First-principles data

Within GFN1-xTB (tight binding), tetragonal ordered Sn$_{0.1}$Si$_{0.4}$Ge$_{0.5}$ (I$\bar{4}$m2) (-3.6% biaxial strain in the (001) plane) is found to have a V/N of 23.1 Å^3/atom. Within SevenNet-0 (machine-learned potential), tetragonal ordered Hf$_{0.5}$Ti$_{0.5}$CuGe (I4mm) (+1.2% biaxial strain in the (110) plane) is found to have a V/N of 16.0 Å^3/atom. gray antimony (Sb) was studied in SevenNet-0 (machine-learned potential), where its V/N equals 32.1 Å^3/atom. When it is measured, the volume is 29.99 Å³/atom (78 K, diffraction). Within optB88-vdW, Ti2MoWCN (Imm2) (+1.5% biaxial strain in the (001) plane) is found to have a V/N of 12.8 Å^3/atom.